| formula | space group | method | remark | result | lab value |
|---|---|---|---|---|---|
| YZrGe | P4/nmm | DFT (r2SCAN) | - | reflectance trough wavelength 720 nm; reflectivity at the bottom of the spectral dip 41 % | - |
| TaSe3 | P21/m | r2SCAN+rVV10 | - | shear modulus 29.9 GPa; E 75.9 GPa; Poisson coefficient 0.27; crystal density 8.13 g/cm^3; incompressibility K 48.5 GPa; universal anisotropy index A^U 3.6 | - |
| ScMg3Cu8 | P3m1 | DFT (r2SCAN) | - | distance between nearest copper atoms 2.43 Å; shortest Mg–Cu bond length 2.83 Å; shortest Sc–Cu bond length 2.89 Å | - |
| BaSn5 | Immm | DFT (r2SCAN) | metallic, and in good metals electrons carry most of the heat | B/G ratio 1.87; longitudinal elastic wave velocity (vl) 3.30 km/s; transverse sound velocity 1.85 km/s; vm 2.05 km/s; ΘD 195 K; minimum lattice thermal conductivity 0.39 W/(m K) | BaSn5 (P6/mmm): Debye temperature 182 K (roughly, from the low-temperature heat capacity, on a single crystal) |
| Mg8InGa2 | P-1 | DFT (r2SCAN) | - | stiffness matrix element C45 0.6 GPa; stiffness matrix element C46 0.5 GPa; stiffness matrix element C56 0.8 GPa | - |
| V12RuGe3 | Pmmm | DFT (r2SCAN) | - | plasma frequency 2.22 eV; rms band velocity at the Fermi level 1.69 ×10⁵ m/s; ρ0 × λ 18.7 ×10⁻¹⁶ Ω m²; minimum plasma frequency 2.04 eV; largest principal plasma frequency 2.32 eV; ρλ along the most favorable axis 16.5 ×10⁻¹⁶ Ω m² | - |
| Ca2Ag3Zn | Cm | DFT (r2SCAN) | - | R(450 nm) 72 %; R(550 nm) 74 %; R(633 nm) 72 %; R(650 nm) 72 % | - |
| C8H22Al2F2N2O8P2 | P-1 | r2SCAN+rVV10 | - | Al NQCC (absolute value) 3.43 MHz; highest ν_NQR(Al) 1.02 MHz; principal component of the electric field gradient at the phosphorus site -3.56 ×10²¹ V/m²; quadrupole asymmetry parameter for phosphorus 0.25; principal component of the electric field gradient at the fluorine site 5.72 ×10²¹ V/m²; quadrupole asymmetry parameter for fluorine 0.11 | - |